First-principles data

ordered In0.75Ga0.25As0.75P0.25 (space group #25) by HSE06 → average nearest-neighbor distance around As (CN = 4) 2.600 angstrom
Au1 Mo2 Pt1 (space group #65), fixed Nb2PtAu cell by OFR2 → electronic density of states near the Fermi level (within about 0.2 eV) 1.011 states/eV per atom, average vF 3.433 10⁵ m/s
Ag2 Cd1 S2 Se2 Si1 (space group #42) by PET-OMAD-S (machine-learned potential) → lowest optical phonon frequency at Γ (imaginary shown as negative) 28.95 cm^-1
Cs2 F5 Mo1 (space group #123) by GGA-PBEsol (remark: not the ground state) → CBM effective mass 0.72 mₑ
ordered NaSn0.5Ge0.5Cl3 (space group #146) by r²SCAN (remark: doubtful: two programs disagree under PBEsol) → lattice parameter c 19.66 angstrom
Cd1 Cs1 Li1 Se2 (space group #119) by GGA-PBEsol → c13 14.25 GPa, c33 35.89 GPa, c44 12.92 GPa, νH 0.244, speed of sound (longitudinal, polycrystalline) 3.000 km s⁻¹, polycrystalline shear wave velocity 1.744 km s⁻¹
Mg2NiN2 (space group C2/m), +3% biaxial strain in the (001) plane by GGA-PBEsol → lowest optical phonon frequency at Γ (imaginary shown as negative) 133.0 cm^-1
I3 K1 Sr1 (space group #63), pressure: 2 GPa by GGA-PBEsol (remark: without LO-TO splitting) → highest-frequency Γ mode without LO–TO splitting 157 cm^-1
Ir2 Pb3 Sn1 (space group #224), [001]–[110] shear strain: +3% by r²SCAN → lowest optical phonon frequency at Γ (imaginary shown as negative) 43.24 cm^-1
K2InF5 (space group P4/mmm) by optB88-vdW (remark: doubtful) → harmonic average of the effective mass of holes over crystal directions 3.516 mₑ
Cs2 F4 O2 Os1 (space group #12) by BEEF-vdW → cell volume per atom 21 A^3/atom
VPd3 (space group Pm-3m), +2.25% uniaxial strain along [111], other dimensions held by MEAM (force field) (remark: not the ground state; without LO-TO splitting) → highest-frequency Γ mode without LO–TO splitting 247 cm^-1
Li1 N1 Se1 Sr2 (space group #123) by LDA → cell volume per atom 21 A^3/atom
As1 S2 Sc1 (space group #1) by HSE06 → computed minimum direct energy gap 2.049 eV, harmonic average of the effective mass of holes over crystal directions 0.800 mₑ
InS (space group Pnnm) by GGA-PBEsol → cell volume per atom 23 A^3/atom; vs measured: volume = 23.29 Å³/atom (diffraction)
NaCl-type SrO by vdW-DF-cx → computed minimum direct energy gap 3.333 eV; vs measured: smallest direct gap = 5.79 eV (NaCl type, single crystal, 2 K, direct gap at X point)
B1 Ca3 O3 P1 (space group #194) by GGA-PBEsol → VRH shear modulus G 46.55 GPa, Hill Young's modulus EH 114.3 GPa, c11 165.7 GPa, c12 45.85 GPa, c13 31.79 GPa
Cd1 I3 (space group #5) by GGA-PBEsol → a-axis lattice constant 12.84 angstrom, length of lattice vector b 6.675 angstrom, lattice parameter c 9.367 angstrom, density ρ 4.753 g/cc, average nearest-neighbor distance 2.805 angstrom, conventional-cell β 120.9 degrees
Cd1 Mg1 Te7 Zn5 (space group #160) by r²SCAN → lowest optical phonon frequency at Γ (imaginary shown as negative) 20.02 cm^-1
Pd1 Pt1 Ta2 (space group #65), (001) plane strained biaxially by +1.5%, remaining dimensions unchanged by PET-OMat-S (machine-learned potential) → lowest optical phonon frequency at Γ (imaginary shown as negative) 63.23 cm^-1
F6 In1 Na1 Sn1 (space group #149), +1% (0001) biaxial strain by SevenNet-0 (machine-learned potential) → lowest optical phonon frequency at Γ (imaginary shown as negative) 50.69 cm^-1
Co1 Ta2 (space group #140), (110) plane strained biaxially by +2%, remaining dimensions unchanged by GGA-PBEsol → lowest optical phonon frequency at Γ (imaginary shown as negative) 90.38 cm^-1
Pb3 Se1 Sn2 Te4 (space group #107), uniaxial strain ε = -1.2% along [100] by r²SCAN (remark: doubtful: the cell may not be fully relaxed) → lowest optical phonon frequency at Γ (imaginary shown as negative) -43.10 cm^-1
Y3LuCo4 (space group Cm) by SevenNet-l3i5 (machine-learned potential) → VRH shear modulus G 13.67 GPa, Hill Young's modulus EH 38.31 GPa, ω_max(Γ) of the simulation cell 199.1 cm^-1, ΔE_mix vs. Cmcm YCo and Cmcm LuCo 3.272 meV per atom, νH 0.401, speed of sound (longitudinal, polycrystalline) 3.406 km s⁻¹
Ca1 Cu2 S4 Si1 (space group #121) by HSE06 → computed E_gap 3.1 eV
MoSTe (space group Cm), +3% uniaxial strain along [010] by r2SCAN+D3(BJ) → energy difference ΔE with respect to the unstrained lattice 8.813 meV per atom, σ (uniaxial, tension positive) 4.133 GPa
WAl2 (space group Cmcm) by MN12-L → electronic density of states near the Fermi level (within about 0.2 eV) 0.240 states/eV per atom
Cu1 Li1 O4 Sr2 (space group #123) by GGA-PBEsol → VRH shear modulus G 56.51 GPa, Hill Young's modulus EH 143.0 GPa, c11 242.7 GPa, c12 44.07 GPa, c13 40.58 GPa
AlBiO3 (space group C2/m), +2% biaxial strain in the (001) plane by HSE06 → cell volume per atom 12 A^3/atom
ordered Hg0.2Zn0.8S0.2Te0.8 (space group #82) by Stillinger-Weber (force field) → bulk modulus B 68 GPa
ordered Ga0.2Al0.8N (space group #71), pressure: 6 GPa by PET-OMat-S (machine-learned potential) → cell volume per atom 8 A^3/atom
Br5 Cs4 Ga1 (space group #79) by r²SCAN → cell volume per atom 46 A^3/atom